1. amorphous GaZnO_x (Ga/Zn = 1/1), O atom (neighbours Ga at 1.84 Å (which has 4 O), Ga at 1.86 Å (4 O), Ga at 1.94 Å (3 O); 3.18 Å from the defect) at an O vacancy (charge 0; the missing O was bonded to 2 Ga and 1 Zn; nearest metals Zn at 1.6 Å, Ga at 1.6 Å, Ga at 2.7 Å, Zn at 3.7 Å and Ga at 3.7 Å): HSE06 ΔSCF on r²SCAN geometries (remark: not checked against measurements; a learned potential made the glass) O 1s BE shift vs. mean O BE of the defect-free film -0.12 eV
2. m-HfO2, Hf vacancy, total spin moment of 0 μB in the 0 charge state and 1 μB in the -1 charge state: DD-r²SCAN ΔQ (0/-1) 5.40 amu^½ Å, largest atom displacement on changing charge state, 0/-1 0.80 Å
3. one hydrogen atom adsorbed on the bare (001) face of β-phase Mo2N: rev-vdW-DF2 minimum adatom–Mo distance at the TS of the lowest-barrier hop 1.80 Å, height h at the TS of the most favorable hop, above the top atom of the clean surface 1.15 Å, net atomic charge from Bader analysis at the saddle of the easiest hop -0.38 e, absolute Hirshfeld spin moment of the adatom at the saddle point of the easiest hop 0.00 μB
4. fluorinated bixbyite In2O3(111), with 3.4 F per nm², reaction In(NMe2)2* + F* + HNMe2(g) → In(NMe2)3* + HF(g) at a top In atom (originally bonded to 3 O and 3 F), 1.78 nm² cell: rev-vdW-DF2//r²SCAN+rVV10 (remark: not checked against measurements; a state may be metastable) reaction energy for uptake of the ligand 1.35 eV
5. slab model of the antipolar orthorhombic Pbca Hf0.5Zr0.5O2 (011) surface (free-standing, 3 cation layers), hkl relative to a 10.0 Å × 5.2 Å × 5.1 Å cell, alternating Hf and Zr cation planes, unpassivated: one-shot HSE06 on r²SCAN+rVV10 orbitals and geometries (remark: not checked against measurements; the film left that phase as it relaxed, and what it became depends on the search; the k-mesh can miss a band edge) ionization energy of the surface with the higher vacuum level 7.78 eV, IP (surface with the lower vacuum level) 7.15 eV, higher-vacuum-level-side electron affinity 2.76 eV, EA (lower-vacuum-level face) 2.13 eV, theoretical E_gap (counting any surface states) 5.02 eV
6. AlH3(NMe3) adsorbed on bare Ru(0001), non-dissociative adsorption, θ = 0.99 nm⁻²: vdW-DF2 d_min(Al_ads-Ru_surf) 2.50 Å
7. Ag at the fcc Cu Σ13 (320)[001] symmetric tilt boundary, A = 0.69 nm² per solute: DFT (PBEsol) (remark: the same calculation in r2SCAN missed its lab check) lowest segregation energy, referenced to a substitutional site in bulk Cu (negative values favour segregation) -0.65 eV
8. an O vacancy near the interface of amorphous SiO2 on amorphous InGaZnO4, 0.3 Å into the amorphous SiO2 from interface 1, total charge +2, reaction: H in the O vacancy + H on a nearby anion → the vacancy + H2: r2SCAN meta-GGA (remark: one path at one site in one model; the H2 is bound to the site; a doubtful saddle; no saddle lies above both ends; not checked against measurements) ETS − EIS 1.88 eV, ETS − EFS 0.00 eV
9. F-covered SiO2(0001) (α-quartz, 9.7 F/nm²), etch step (*O)SiF3 + HCl(g) → *OH + SiClF3(g) (HCl breaking the last Si-O back bond; once the site has reacted with 1 HF), A_cell = 1.44 nm²: r²SCAN+rVV10 (remark: one edge is a state of the slab's back) highest occupied orbital energy of the initial slab on the absolute vacuum scale -9.24 eV, E_LUMO − E_vac of the slab before reaction -2.67 eV, E_HOMO − E_vac of the slab (after the step, any gaseous product desorbed) -8.91 eV
10. an isolated pair of neutral N and Hg atoms, lowest electronic state found, head-on collision, by centre-of-mass energy: scalar-relativistic MP2 (remark: not checked against measurements) distance of closest approach at 1000 eV 0.4798 Å, distance of closest approach at 3000 eV 0.3209 Å
11. HfF4 (100), ligand transfer F* + SOCl2 → Cl* + SOFCl, which hands Cl to a top Hf atom (originally bonded to 6 F), 1.52 nm² slab cell: transition-state theory on rev-vdW-DF2//r²SCAN+rVV10 (remark: r2SCAN+rVV10 missed its lab check on barriers; a higher saddle may lie on the way; a lower path may exist; the products lie above the transition state) log10 of the reaction rate per free site (s⁻¹) from the gas at 1 Torr and 150 °C -2.9, log10 of the reaction rate per free site (s⁻¹) from the gas at 1 Torr and 250 °C -2.2, log10 of the reaction rate per free site (s⁻¹) from the gas at 1 Torr and 350 °C -1.8, log10 of the unimolecular rate constant in s⁻¹ at 150 °C, adsorbed state to transition state 0.6, log10 of the unimolecular rate constant in s⁻¹ at 250 °C, adsorbed state to transition state 3.0, log10 of the unimolecular rate constant in s⁻¹ at 350 °C, adsorbed state to transition state 4.6
12. CH2C(C)CCH* on mixed Ru/Si-terminated RuSi(110) (CsCl structure): r²SCAN+rVV10//rev-vdW-DF2 (remark: the same calculation in rev-vdW-DF2 missed its lab check) reaction energy of formation from gaseous CH4 and gaseous H2 8.07 eV
13. hydroxylated monoclinic ZrO2(-111), with 4.5 bridging OH per nm², reaction O-[C6H11]* + Ru(EtCp)2 → O-Ru(EtCp)* + [C6H11]EtCp* (Ru(EtCp)2 = bis(ethylcyclopentadienyl)ruthenium) at a full inhibitor layer of 3-hexyne (bound by hexyne + H* → C6H11*; 3.0 per nm²), 1.33 nm² cell: optB88-vdW//r²SCAN+rVV10 (remark: not checked against measurements; from a constrained structure, not a true saddle) TS energy relative to separated reactants 7.06 eV, activation energy from the adsorbed state 7.97 eV
14. (112)[1-10] symmetric tilt grain boundary in θ-CuAl2: RPBE (remark: not checked against measurements; a lower structure may exist) separation energy 1.83 J m⁻²
15. gas-phase dissociative electron attachment e⁻ + AlMeEt → AlMe + C2H5⁻: ωB97M-V//ωB97X-D3(BJ) (remark: not checked against measurements) thermodynamic threshold (T = 0 K) 1.76 eV
16. N on O's site in amorphous In-Ga-Zn oxide (In:Ga:Zn = 2:1:2), at an O site originally bonded to Zn at 1.98 Å, In at 2.08 Å, In at 2.09 Å: r2SCAN meta-GGA (remark: a learned potential made the glass; not checked against measurements, and a related check on crystals missed; a single hole may be bound too weakly; one site in one model) charge-state transition level (0/+) under the CBM 0.86 eV, charge-state transition level (-/0) under the CBM 0.23 eV, charge-state transition level (0/+) referenced to the VBM 0.25 eV, charge-state transition level (-/0) referenced to the VBM 0.89 eV
17. gaseous SnBr2, name: tin dibromide: ωB97X-D3(BJ) center-to-ligand Sn-Br separation 2.489 Å, θ_Br-Sn-Br 98 degrees
18. clean tungsten (110) surface, (tert-butylimido)tris(dimethylamido)tantalum adsorbed, in-plane cell area 1.13 nm²: transition-state theory on rev-vdW-DF2//r²SCAN+rVV10 (remark: this method missed its lab check on desorption) Arrhenius Ea for molecular desorption at 250 °C 3.98 eV, log10(k_des/s⁻¹) for molecular desorption at 150 °C -23.5, log10(k_des/s⁻¹) for molecular desorption at 250 °C -14.4, log10(k_des/s⁻¹) for molecular desorption at 350 °C -8.2, log10(k_des/s⁻¹) for molecular desorption at 450 °C -3.8
19. Si, Ar interstitial, neutral, defect concentration 1 × 10²⁰ cm⁻³: r²SCAN + T-matrix and Boltzmann transport (remark: this method missed its lab check) mean inverse phonon lifetime at 1 THz from defect-induced force-constant changes alone 0.064 ns⁻¹, mean inverse phonon lifetime at 1.5 THz from defect-induced force-constant changes alone 0.33 ns⁻¹, mean inverse phonon lifetime at 2 THz from defect-induced force-constant changes alone 1.1 ns⁻¹, mean inverse phonon lifetime at 3 THz from defect-induced force-constant changes alone 8.1 ns⁻¹, mean inverse phonon lifetime at 4 THz from defect-induced force-constant changes alone 68 ns⁻¹, mean inverse phonon lifetime at 6 THz from defect-induced force-constant changes alone 140 ns⁻¹
20. zincblende SiC, C-site Ca: r2SCAN meta-GGA r_min(Ca–Si), charge state q = +1 2.44 Å, displacement of Ca from the lattice site in charge state +1 0.94 Å, r_min(Ca–Si), charge state q = 0 2.45 Å, displacement of Ca from the lattice site in charge state 0 0.93 Å
21. reactant complex of the gas-phase ligand exchange Al(CH3)2Cl + Al(CH3)2Cl → Al(CH3)Cl2 + Al(CH3)3, 2S+1 = 1: ωB97M-V//ωB97X-D3(BJ) (remark: not checked against measurements) H(298 K) − ΣH(free reactants, 298 K) -128.5 kJ mol⁻¹
22. amorphous InGaZnO4 of low density (5.53 g/cm³), O atom (bonded to 2 In and 1 Ga at 1.79 to 2.10 Å), defect-free, quenched sample 1: r²SCAN with semicore states (remark: such values missed their lab check; a learned potential made the glass) ¹⁷O C_Q 4.53 MHz
23. free pair of neutral helium and nitrogen atoms, most stable electronic state found, E = 0 for the dissociated atoms: scalar-relativistic r²SCAN (remark: not checked against measurements) E_int at R = 2 Å 0.276 eV, E_int at R = 2.2 Å 0.132 eV, E_int at R = 2.4 Å 0.063 eV, E_int at R = 2.6 Å 0.030 eV
24. 4-atom Ir nanocluster on the hydroxylated α-Al2O3(0001) surface carrying 15.3 bridging OH per nm², lowest-lying isomer found, unreacted with the support: rev-vdW-DF2 (remark: the same calculation in r2SCAN+rVV10 missed its lab check) Eb/n relative to isolated adatoms (positive = attractive) 2.75 eV, detachment energy of one atom to an isolated adatom 4.29 eV, excess energy per atom relative to the bulk metal 3.38 eV, mean adsorption energy per atom relative to free atoms (positive = exothermic) 4.32 eV, E_frag (2 + 2 atoms, fragments adsorbed) 4.15 eV
25. Ni2Al3 in P-3m1, trigonal, Ni self-interstitial: RPBE + transition-state theory with r²SCAN vibrations (remark: the same calculation in r2SCAN missed its lab check on diffusion in compounds; a lower path may exist) log10(D_defect,c / cm² s⁻¹) at 300 °C -38.4
26. Si2ON2 in Cmc21, interstitial Mo, with the pure elements as reservoirs: r²SCAN with HSE06 band edges (remark: a lower state may be missing; not checked against measurements) midgap formation energy 5.75 eV, stable charge state q at midgap EF 1 e
27. H2S/zb-ZnS(110) (one molecule per top-layer Zn, 1/3 dissociated into SH and H), band of the bend of SH bonded to Zn (mixed with the bend of SH bonded to three Zn; one mode per cell), 1.2 nm² per periodic cell: DFT (PBEsol) (remark: not checked against measurements; rough, from few k-points) absolute IR intensity A per cell (E ∥ surface, both directions summed) 4.3 km/mol
28. Ga in Cmcm, axes a < c < b: r2SCAN meta-GGA (remark: the lattice has imaginary phonons at 295 K in one or more functionals) unit-cell parameter a 2.740 Å, cell parameter along the b axis 7.935 Å, c-axis length 3.338 Å; vs measured: a = 2.9, b = 8.13, c = 3.17 Å (257 K, diffraction, on the paper's own axes)
29. 4H polytype of SiC (P6₃mc) with boron substituted for 2.78% of its silicon atoms (1.3×10²¹ dopants per cm³), r2SCAN cell dimensions of the dopant-free crystal, periodic neutral dopants, h site 4-fold coordinated by C, local point group 3m, spin-orbit effects excluded: HSE06 on r²SCAN geometries (remark: this method missed its lab check; another form is close in energy, and other methods may prefer it) theoretical band-gap change ΔEg for jellium hole doping of the pure host to the same carrier concentration -0.039 eV, conductivity effective mass of the undoped host with an equal hole concentration in jellium 0.962 m₀, unscreened intraband plasma energy ħω_p of the undoped host cell charged with an equal number of holes in jellium 1.39 eV
30. O adlayer on the mixed Hf/N-terminated HfN(100) surface, slab cell with a surface area of 1.03 nm²: harmonic free energies on r²SCAN+rVV10//rev-vdW-DF2 (remark: not checked against measurements; rough, and ignores reactions; a lower bound, as no denser layer was counted) equilibrium coverage at 200 °C and 10 Pa O2 6.8 per nm², equilibrium coverage at 300 °C and 10 Pa O2 6.8 per nm², equilibrium coverage at 400 °C and 10 Pa O2 6.8 per nm²
31. gaseous RuCl, name: ruthenium monochloride: ωB97M-V//ωB97X-D3(BJ) (remark: not checked against measurements; includes a large, rough spin-orbit shift; not a one-electron transition, so may not be a spectrum's first strong band) vertical electron detachment energy of the anion 1.30 eV
32. gas-phase dissociation GaMe2(GeH3)⁺ → GaMe2⁺ + GeH3: ωB97M-V//ωB97X-D3(BJ) (remark: not checked against measurements) dissociation energy (T = 0 K) 0.61 eV